Calculated properties

Crystal  Space group  System  Method  Remark  Calculated bandgap [eV]  lab value
NiO3Ti  R32, no. 155  (0001) plane strained biaxially by -1.5%  PBEsol  not the ground state  0.24  -
CaIn2Ir  Cmcm, no. 63  -  vdW-DF  -  0.00  -
NiAlSn  I4mm  -  HSE06  -  0.00  -
Ca4Ni4Si3Ge  R3  +1.5% biaxial strain in the (0001) plane  HSE06  -  0.00  -
CaIn2Sb  P4/mmm  at 4.5 GPa  mBEEF  -  0.00  -
CuIn3  Pm-3m, no. 221  -  r2SCAN  -  0.00  -
chalcopyrite CuGaS2  -  (110) plane strained biaxially by -1.2%  HSE06  -  2.27  unstrained CuGaS2 (chalcopyrite, I-42d): band gap 2.43 eV
As4CSi2  Aea2, no. 41  -  r2SCAN  doubtful: the gap is so narrow that the bands may be crossed or inverted  0.12  -
CoFe  C2/m, no. 12  -  mBEEF  -  0.00  CoFe (phase not stated): band gap 0 eV (metallic, no gap)
C16H11N3  P-1  at 1 GPa  M08-SO  -  4.69  -
PbBi2Te2Se2  P2/m  +1.5% uniaxial strain along [100]  LDA  -  0.33  -
InAl5As4Sb2  P3m1  -  PBE0  -  1.04  -
Sc3Zr2N4  R-3m  -  HSE06  -  0.00  -
Ge2Hf3SiTi3  P-62m, no. 189  -  PBEsol  -  0.00  -
Au2HgS2Se2Si  Fmm2, no. 42  with the lattice vectors of Ag2HgSiS2Se2  HSE06  -  0.42  -
AlCuSSe  I2_12_12_1, no. 24  (010) plane strained biaxially by +2%  HSE06  -  2.61  -